DFT results

- Nb-Pd compound NbPd2 in Cmcm, with the lattice vectors of NbNi2: BEEF-vdW density of states N(E) averaged over approximately EF ± 0.2 eV 0.708 states/eV per atom
- FrLiCdTeSe in C2221: DFT-r2SCAN mass per unit volume 5.583 g/cc, avg. NN distance rNN 2.959 angstrom, unit-cell edge length a 6.482 angstrom, unit-cell parameter b 15.62 angstrom, c-axis length 6.452 angstrom, average Cd-site bond length (8 nearest neighbors) 3.002 angstrom
- indium gallium aluminum arsenide InGaAlAs3 in P3m1, +3% uniaxial strain parallel to [0001]: GFN1-xTB (tight binding) V/N 24.1 Å3/atom
- BaNiZn in P-6m2: PET-OMat-S (machine-learned potential) V/N 25.1 Å3/atom
- ordered MgS0.2Se0.8 in Immm, +2.4% uniaxial strain parallel to [010]: DFT-PBEsol (remark: without LO-TO splitting) highest phonon wavenumber at q = 0 (without LO–TO splitting) 319 cm⁻¹
- In-Sn compound In3Sn2 in P-3m1: PBEsol+D3 theoretical band-gap energy 0.00 eV
- Rb-Ba-Hg-Bi compound RbBaHgBi in F-43m: HSEsol theoretical band-gap energy 1.01 eV
- W6IrAl in Pm-3: DFT-HSE06 theoretical band-gap energy 0.00 eV
- Ca-Y-Pd-In compound CaYPd4In2 in P-6m2: DFT-PBEsol (remark: without LO-TO splitting) highest phonon wavenumber at q = 0 (without LO–TO splitting) 210 cm⁻¹
- Ga2AsSb in P3m1: DFT-PBEsol V/N 25.6 Å3/atom
- c-boron arsenide, -1.5% uniaxial strain parallel to [001]: HISS theoretical band-gap energy 1.84 eV; vs measured: unstrained BAs (zincblende, F-43m): band gap = 1.83 eV (single crystal, UV-Vis transmission)
- MgZnSSe in R3m, at 1 GPa: mBJ theoretical band-gap energy 3.12 eV
- ordered LaTlS0.5Se1.5 in P3m1: DFT-PBEsol static dielectric constant ε0 21.2
- titanium tin platinum selenide TiSnPtSe6 in P3m1, +3.6% biaxial strain parallel to (0001), zero out-of-plane strain: r2SCAN+D3(BJ) (remark: without LO-TO splitting) highest phonon wavenumber at q = 0 (without LO–TO splitting) 254 cm⁻¹
- SnSi2Ge3 in Imm2: DFT-r2SCAN hole conductivity effective mass (directional harmonic mean) 0.114 m_0
- barium bromide BaBr3 in P-1: GW (G0W0@r2SCAN) theoretical Eg^dir 4.219 eV
- zirconium molybdate in Pmn2_1, +2% uniaxial strain parallel to [010]: DFT-r2SCAN V/N 18.3 Å3/atom; vs measured: unstrained ZrMo2O8 (Pmn21): volume = 17.87 Å³/atom (diffraction)
- ordered GaP0.8Sb0.2 in Cm, with the lattice vectors of Ga5As4Sb: DFT-PBEsol theoretical band-gap energy 0.22 eV
- ordered In0.25Al0.75P0.75As0.25 in Amm2, at p = 1 GPa: DFT-r2SCAN (remark: without LO-TO splitting) highest phonon wavenumber at q = 0 (without LO–TO splitting) 424 cm⁻¹
- La-Ir-Ni compound La2Ir2Ni in Immm, (001) plane strained biaxially by +3%: DFT-PBEsol density of states N(E) averaged over approximately EF ± 0.2 eV 0.509 states/eV per atom, strain-induced change in total energy 24.99 meV per atom, average in-plane stress (tensile positive) 6.298 GPa
- WRuCu2 in I4/mmm: r2SCAN+rVV10 E_form 0.25 eV per atom
- Ta-Pd-Al compound TaPd6Al in P4/mmm: r2SCAN+D3(BJ) E_form -0.61 eV per atom
- Ag-La-Zn-In compound AgLaZnIn2 in I-4m2: PET-MAD-S 1.6 (machine-learned potential) (remark: without LO-TO splitting) highest phonon wavenumber at q = 0 (without LO–TO splitting) 190 cm⁻¹
- SnCd3Te4 in I-42m: DFT (LDA) hole conductivity effective mass (directional harmonic mean) 0.548 m_0